First-principles data

1. C₃NTa₄ [No. 42], +2.25% shear deformation between [100] and [010]: MACE-MPA-0 (machine-learned potential) energy relative to the unstrained cell 0.728 meV/atom, shear stress 0.914 GPa
2. ilmenite-type MgSnO3 [R-3], -0.75% uniaxial strain along [0001]: SevenNet-0 (machine-learned potential) energy relative to the unstrained cell 0.338 meV/atom, uniaxial stress, positive in tension -1.217 GPa
3. MgO₇Zn₆ [No. 44]: GGA-PBE volume 12.4 Å³/atom
4. PbCdTe2 [R-3m], +1% biaxial strain in the (11-20) plane, other dimensions held: GGA-PBEsol density of states within about 0.2 eV of the Fermi level 0.130 states/eV per atom, energy relative to the unstrained cell 1.815 meV/atom, mean in-plane stress, positive in tension 1.077 GPa
5. Mg4TlSb [R-3m]: PET-OMAD-S (machine-learned potential) bulk modulus 42 GPa
6. TiFeO3 [R3c], +0.8% uniaxial strain along [0001]: GGA-PBE volume 10.5 Å³/atom; vs measured: unstrained TiFeO3 (R-3): volume = 10.53 Å³/atom (diffraction)
7. Ga2Al3P4As [R3m]: GGA-PBEsol hole mass (harmonic mean over directions) 0.307 m_e
8. Mn9B2Ge4 [I-42m]: GGA-PBE lattice constant a 9.040 Å, lattice constant c 4.327 Å
9. Cs₂O₁₂SrV₄ [No. 123]: GGA-PBE volume 19.1 Å³/atom; vs measured: volume = 18.40 Å³/atom (diffraction)
10. Ni2In3 [P-3m1]: PET-OMat-S (machine-learned potential) lowest optical phonon at the zone centre (negative if imaginary) 102.3 cm⁻¹
11. AlInMgO₄ [No. 160]: GGA-PBE calculated band gap 2.48 eV
12. CdSe₆Zn₅ [No. 156]: PET-OMAD-S (machine-learned potential) volume 23.3 Å³/atom
13. orthorhombic Cu₂S₄SiZn: PET-OMat-S (machine-learned potential) volume 18.3 Å³/atom; vs measured: volume = 18.26 Å³/atom (296 K, diffraction)
14. Ba3CaAs2O [P4/mmm], on the lattice of Ba3CaP2O: GGA-PBE mean distance to the nearest neighbour 2.716 Å, mean distance from the As site to its first shell of neighbours 2.707 Å
15. BiFe2SbO6 [Cm]: DFT-LDA calculated band gap 0.00 eV
16. CSSn₂ [No. 194]: GGA-PBEsol (remark: doubtful) density of states within about 0.2 eV of the Fermi level 0.319 states/eV per atom
17. CoPt [No. 221]: SCAN net magnetic moment 1.23 μB/atom; vs measured: CoPt (P4/mmm): net moment = 1.2 μB/atom
18. ordered Sn₀.₂₅Si₀.₇₅C [No. 215], uniaxially strained by -1.2% along [111]: DFT-LDA lowest optical phonon at the zone centre (negative if imaginary) 221.9 cm⁻¹, mean electronic relative permittivity 7.825, long-wavelength refractive index (mean over directions) 2.797
19. ZnInPS [R3m]: PET-OMAD-S (machine-learned potential) lowest optical phonon at the zone centre (negative if imaginary) 57.31 cm⁻¹
20. ordered GeS₀.₃₇₅Se₀.₆₂₅ [No. 12]: PET-OMat-S (machine-learned potential) (remark: without LO-TO splitting) highest zone-center phonon frequency 181 cm-1
21. Sr2HfTiO6 [Amm2]: SevenNet-0 (machine-learned potential) volume 13.5 Å³/atom
22. Ge2SiC [Pmm2], at 7.5 GPa: GFN1-xTB (tight binding) calculated band gap 0.00 eV
23. Sr2RuO4 [Fmmm], on the lattice of Ca2RuO4: GGA-PBEsol (remark: doubtful: the cell's symmetry or starting geometry may have kept it from a lower structure) density of states within about 0.4 eV of the Fermi level 0.375 states/eV per atom
24. CaCu5-type Co₅Y: r²SCAN volume 13.7 Å³/atom; vs measured: volume = 14.06 Å³/atom (diffraction)
25. AuNdPb [No. 194]: WC (remark: doubtful: it includes the strain energy of another functional's geometry) energy relative to the P63mc structure -14.73 meV/atom
26. AlGaNP [No. 156]: GGA-PBEsol lowest optical phonon at the zone centre (negative if imaginary) 118.3 cm⁻¹
27. ordered CdS₀.₅Se₀.₅ [No. 115]: GGA-PBEsol shear modulus (Hill average) 16.56 GPa, Young's modulus (Hill average) 45.32 GPa, elastic constant C11 85.54 GPa, elastic constant C12 35.98 GPa, elastic constant C13 51.22 GPa
28. AlGaGe₂Li₂ [No. 216]: GGA-PBE energy relative to the R3m order -0.042 meV/atom
29. BiSbTe₄Tl₂ [No. 12], uniaxially strained by +1.5% along [100]: GGA-PBE longest distance from Sb to its first shell of neighbours 3.115 Å, mean transverse strain -0.403 %
30. BeCd₂HgSe₄ [No. 25]: WC hole mass (harmonic mean over directions) 0.150 m_e
31. Ni4SiGe3 [Pmn21], -3% uniaxial strain along [001]: r²SCAN density of states within about 0.4 eV of the Fermi level 0.270 states/eV per atom, uniaxial stress, positive in tension -4.131 GPa
32. Bi₂Y [No. 64]: r2SCAN+rVV10 (remark: doubtful: it includes the strain energy of another functional's geometry) formation energy -0.68 eV/atom